rhombohedral Ga₂SnBi₂ intermetallic (space group R3m, no. 160) by r2SCAN -> volume 32.9 Å³/atom
orthorhombic MgTlIBr₂ (space group Pnma, no. 62) by r2SCAN+rVV10 -> net moment 0.00 μB/atom
cubic barium dysprosium bismuth oxide Ba₂DyBiO₆ (space group Fm-3m, no. 225) by r2SCAN -> volume 15.9 Å³/atom; vs experimental value: volume = 15.81 Å³/atom (diffraction)
cubic perovskite CuLaO₃ by HSE06 -> theoretical band gap 1.56 eV
KCl3 (space group R-3m) by r2SCAN -> volume 27.2 Å³/atom
MnI2 (space group Pnnm) by r2SCAN+U -> largest altermagnetic splitting 0.13 eV, mean altermagnetic splitting 0.010 eV, lead of the best altermagnetic order over the best other 3.2 meV per magnetic atom
Co4Ta5Te6 (space group P-3m1) by r2SCAN+rVV10 (remark: the magnetic order is undecided) -> net moment 0.05 μB/atom
SrEuRu4Ge4 (space group P4/mmm) by r2SCAN -> density 8.20 g/cm³, energy above competing phases 2 meV/atom, cohesive energy 5.04 eV/atom, states at Fermi level 0.57 per eV per atom
trigonal thallium palladium selenide TlPd₂Se₃ (space group P-3m1, no. 164) by HSE06 -> theoretical band gap 0.00 eV
orthorhombic CuBiSBr₂ (space group Cmcm, no. 63) by r2SCAN+rVV10 -> theoretical band gap 0.36 eV
ferroelectric RDP by r2SCAN+rVV10 -> volume 12.9 Å³/atom; vs experimental value: volume = 13.04 Å³/atom (diffraction)
SrO2 (space group P63/mmc) by r2SCAN -> energy of formation -2.01 eV/atom; vs experimental value: SrO2 (I4/mmm): formation enthalpy = -633.4 kJ/mol (298 K)